Calculated properties

Formula & Symmetry & Case & Functional & Remark & Result & measured \\
\hline
tetragonal MgCl$_{2}$ (anhydrous magnesium chloride) & No. 136 & - & PBEsol+D3 & - & electron effective mass 0.36 m0 & - \\
trigonal Ga$_{4}$SeS$_{3}$ & No. 156 & under biaxial strain of -2.4% in the (0001) plane & RPBE+D3(BJ) & - & calculated lowest direct bandgap 2.016 eV & - \\
cubic PtNiSi & No. 216 & - & PET-OMat-S (machine-learned potential) & doubtful: the cell is unstable against strain in DFT & C$_{11}$ 163.2 GPa; C$_{12}$ 175.3 GPa; C$_{44}$ -35.01 GPa & - \\
B20 manganese silicide & - & uniaxially strained by -0.8% along [111] & MACE-MPA-0 (machine-learned potential) & - & strain energy 0.678 meV atom⁻¹; σ (uniaxial, tension positive) -2.300 GPa & - \\
trigonal SnMoTeO$_{8}$ & No. 156 & - & HSE06@PBE & - & calculated E$_{gap}$ 3.20 eV & - \\
Ba2BiSbO6 & R-3 & +0.8% biaxial strain in the (10-10) plane & MACE-MPA-0 (machine-learned potential) & - & volume per atom 16.4 A^3/atom & unstrained Ba2BiSbO6 (R-3): volume 15.66 Å³/atom (diffraction) \\
D022 TiAl3 & I4/mmm & - & GGA-PBE & - & N(E) within ~0.2 eV of E$_{F}$ 0.448 states/eV per atom; avg. Fermi velocity v$_{F}$ 4.534 10⁵ m/s & - \\
MgSiO3 & C2/m & - & MACE-MPA-0 (machine-learned potential) & - & K$_{0}$ 124 GPa & MgSiO3 (orthorhombic): bulk modulus 107.12 GPa (single crystal, 298 K, isothermal, Hill average from single-crystal constants, Brillouin scattering) \\
pyrite-type tin(IV) oxide & - & - & HSE & - & calculated E$_{gap}$ 2.41 eV & SnO2 (P42/mnm): band gap 3.6 eV (300 K, optical) \\
Cs2LiSbI6 & Fm-3m & - & HSE & - & calculated lowest direct bandgap 2.742 eV & - \\
gamma-tellurium(IV) oxide & - & +1.5% biaxial strain parallel to (001), zero out-of-plane strain & GGA-PBE & - & strain energy 0.426 meV atom⁻¹; mean in-plane stress σ$_{∥}$ (positive = tensile) 0.565 GPa & - \\
orthorhombic Fe$_{6}$BC & No. 26 & - & GGA-PBE & - & ΔH$_{f}$ -0.08 eV per atom & - \\
NbWMo2 & Pm & - & PET-OMAD-S (machine-learned potential) & - & volume per atom 15.9 A^3/atom & - \\
rhombohedral CdZnTe$_{2}$ & No. 160 & - & PET-OMat-S (machine-learned potential) & - & volume per atom 32.9 A^3/atom & - \\
hexagonal Cs$_{2}$Zn$_{2}$Cl$_{3}$Br$_{3}$ & No. 187 & under biaxial strain of -1.2% in the (10$\bar{1}$0) plane & PBEsol+D3(BJ) & - & strain energy 1.409 meV atom⁻¹; mean in-plane stress σ$_{∥}$ (positive = tensile) -0.692 GPa & - \\
LaSc & P4/mmm & -1% biaxial strain in the (001) plane & LDA & - & N(E) within ~0.2 eV of E$_{F}$ 1.036 states/eV per atom; avg. Fermi velocity v$_{F}$ 4.063 10⁵ m/s & - \\
trigonal ScBAlN$_{3}$ & No. 156 & - & GGA-PBEsol & doubtful: the gap is so narrow that the bands may be inverted & electron effective mass 0.40 m0 & - \\
wurtzite gallium mononitride & - & cell parameters taken from AlN & LDA & - & calculated lowest direct bandgap 2.640 eV & unstrained GaN (2H, P63mc): band gap 3.39 eV (direct) \\
monoclinic MnFeGa$_{2}$F$_{10}$ & No. 12 & - & MACE-MPA-0 (machine-learned potential) & - & volume per atom 13.6 A^3/atom & - \\
hexagonal Y$_{4}$P$_{2}$O$_{3}$ & No. 187 & - & GGA-PBE & - & volume per atom 18.4 A^3/atom & - \\
monoclinic MgCd$_{2}$Zn$_{3}$O$_{6}$ & No. 8 & under uniaxial strain of +3% in the [001] direction, other dimensions fixed & LDA & - & calculated lowest direct bandgap 0.305 eV & - \\
tetragonal HfGeO$_{4}$ (hafnium germanate) & No. 115 & - & GW (G₀W₀@PBE) & - & calculated lowest direct bandgap 2.110 eV & - \\
TiW & Pm-3m & -0.5% biaxial strain in the (001) plane & GGA-PBE & - & volume per atom 16.0 A^3/atom & - \\
MoAl2 & I4/mmm & - & GGA-PBEsol & - & N(E) within ~0.2 eV of E$_{F}$ 0.901 states/eV per atom; avg. Fermi velocity v$_{F}$ 3.073 10⁵ m/s & - \\